DFT results

compound; symmetry; case; functional; remark; result; experiment
C11H20N2O3; P1; -; vdW-DF; -; calculated lowest direct band-gap energy E_dir 4.781 eV; -
I4 Na2 Pb1; Imma; -; PBEsol; -; "harmonic average of the effective mass of holes over crystal directions 0.149 mₑ; Voigt–Reuss–Hill shear modulus 9.61 GPa; E_VRH 24.65 GPa; Poisson's ratio (Voigt–Reuss–Hill average) 0.282; polycrystalline P-wave velocity 2.555 km/s"; -
Sc2Pd4ZnIn; R-3m; +0.75% biaxial strain in the (11-20) plane; PBEsol; -; atomic volume 16.4 A^3/atom; -
C16 Al₂Cu; -; ε_biax = +1.2% in the (100) plane; r²SCAN; -; atomic volume 14.6 A^3/atom; unstrained Al2Cu (I4/mcm): volume 14.96 Å³/atom (diffraction)
Co2AgCu3Al2; R3m; -; SevenNet-l3i5 (machine-learned potential); -; bulk modulus B0 123 GPa; -
Co1 Fe1 Ti2; P4/mmm; -; rSCAN; doubtful; magnetization M 0.26 μ_B/atom; -
CoRhBr6; R-3; -; r²SCAN; -; "DOS within ~0.2 eV of EF 0.648 states/eV per atom; spin polarisation of the electronic states near the Fermi level -43.45 %; largest local spin magnetic moment μ_spin 2.541 μB"; -
Cr8Sn; I4/mmm; -; r²SCAN; doubtful: it includes the strain energy of another functional's geometry; formation enthalpy 0.65 eV per atom; -
lithium aluminum selenide; I-42d; -2.4% axial strain in the [100] direction; TASK; doubtful; harmonic average of the effective mass of holes over crystal directions 0.725 mₑ; -
WTa; Cmm2; -; WC; -; calculated band gap Eg 0.00 eV; -
Ge1 S6 Sn2; R-3; in the unit cell of Sn₂GeSe₆; r2SCAN+rVV10; -; "nearest-neighbor distance averaged over all atoms 2.516 angstrom; average S-site bond length (3 nearest neighbors) 2.576 angstrom"; -
Ba2Ca2Sb2Se; I4/mmm; -; PBEsol; -; formation enthalpy -1.29 eV per atom; -
C2 Ca1 Co1 Os1; I-4m2; -; MS-PBEl; -; DOS within ~0.2 eV of EF 0.469 states/eV per atom; -
Ga1 In1 S1 Se1; R3m; ε_biax = +1.6% in the (0001) plane; r2SCAN0; -; calculated lowest direct band-gap energy E_dir 2.115 eV; -
Br2 Cu1 Fe1 I2; P1; biaxially strained by +2% in the (001) plane, cell otherwise fixed; HSE03; doubtful; electron effective mass 8.08 mₑ; -
holmium polonide; I4/mmm; ε_biax = +1% in the (001) plane; PBEsol; -; "unit cell dimension a 4.521 angstrom; c lattice constant 6.405 angstrom; density 9.487 g/cc; nearest-neighbor distance averaged over all atoms 3.179 angstrom; shortest bond length from Ho to its first coordination sphere 3.179 angstrom"; -
Nb2 Ni1 Ta1 W4; C2/m; in the unit cell of TiTaNb₂W₄; r²SCAN; -; calculated band gap Eg 0.00 eV; -
Nb1 S8 Sn1 Zr2; P2/m; -; BEEF-vdW; -; formation enthalpy -1.14 eV per atom; -
Cu2 Se2 Te1 Ti1; Imm2; -; HSE06; -; calculated band gap Eg 1.21 eV; -
15R-ZnS; R3m; -; WC; -; calculated lowest direct band-gap energy E_dir 2.439 eV; ZnS (sphalerite, F-43m): band gap 3.6 eV
Nb2 Ni3 Si4; P-3m1; -; r²SCAN; -; "density 6.118 g/cc; nearest-neighbor distance averaged over all atoms 2.315 angstrom; unit cell dimension a 3.812 angstrom; c lattice constant 10.23 angstrom; average Nb-site bond length (3 nearest neighbors) 2.478 angstrom"; -
In3Ba2SrAsSb2; Amm2; -; r²SCAN; -; DOS within ~0.2 eV of EF 0.424 states/eV per atom; -
C1 Ta1 V2; Cmcm; -; PBEsol; -; DOS within ~0.2 eV of EF 0.450 states/eV per atom; -
carbon ditelluride; Cmce; P = 2 GPa; LDA; doubtful: it includes the strain energy of another functional's geometry; enthalpy relative to the P42/mnm phase -71.86 meV per atom; -